berndtite (stannic sulfide) in P-3m1
functional: r2SCAN+D3(BJ)
remark: doubtful: it includes the strain energy of another functional's geometry
enthalpy of formation: -0.58 eV/atom
experimental value: formation enthalpy -150 kJ/mol (298 K, thermochemical tables)

Ta6C2N in P312, neutral vacant C site (Va_C) (site 2 of 2), 27-atom simulation cell
functional: DFT (r2SCAN)
density of states within about 0.4 eV of the Fermi energy: 0.340 states/eV per atom

Co3RuSi8 in Pm-3m
functional: DFT (PBEsol)
density of states within about 0.4 eV of the Fermi energy: 0.404 states/eV per atom
arithmetic mean of the Voigt and Reuss shear moduli: 52.34 GPa
polycrystalline Young's modulus (Hill): 144.0 GPa
highest Γ-point phonon frequency of the simulation cell: 446.3 cm^-1

LiH in Fm-3m, (110) surface, 11.4 Å film
functional: DFT (PBE)
E_vac − E_VBM: 4.37 eV

ordered Ga0.5Al0.5 (100) in Aem2, t_film = 18.3 Å
functional: DFT (PBE)
avg. NN distance rNN: 2.554 Å
distance between the top and bottom atomic planes of the slab: 16.21 Å
min. internuclear distance: 2.542 Å

NaAgClBr in R3m, neutral Br-on-Cl antisite defect (Br_Cl), 28-atom cell, chemical potentials of the pure elements
functional: DFT (PBEsol)
defect formation energy: 0.22 eV

AuBr in Fddd, S substituting for Br, under +2% of biaxial strain in the (110) plane, 25% S
functional: HSE06+D3(BJ)
theoretical largest spacing between adjacent energy levels near the Fermi level: 1.503 eV
theoretical energy gap between occupied and unoccupied states: 1.067 eV
total magnetic moment per cell: 1 μ_B
maximum site-projected spin moment: 0.463 μ_B

BiSb3SeTe5 in Cm, neutral vacant Te site (Va_Te) (site 3 of 5), 30-atom cell, chemical potentials of the pure elements
functional: TPSS
remark: doubtful: it includes the strain energy of another functional's geometry
defect formation energy: 1.19 eV

α-cristobalite SiO2 in P41212
functional: Tersoff (force field)
cell volume per atom: 15.3 Å3/atom
experimental value: volume 14.36 Å³/atom (301 K, diffraction)

Ge3C (11-20) in R3m, t_film = 5.5 Å
functional: DFT (PBE)
E_vac − EF: 4.60 eV

AlCu (11-20) in R-3m, t_film = 9.6 Å
functional: DFT (r2SCAN)
theoretical band gap: 0.00 eV
experimental value: bulk AlCu (C2/m): band gap 0 eV (metallic, no gap)

In2AlAs3 (11-20) in P3m1, t_film = 8.5 Å
functional: DFT (PBE)
specific surface energy: 0.48 J/m2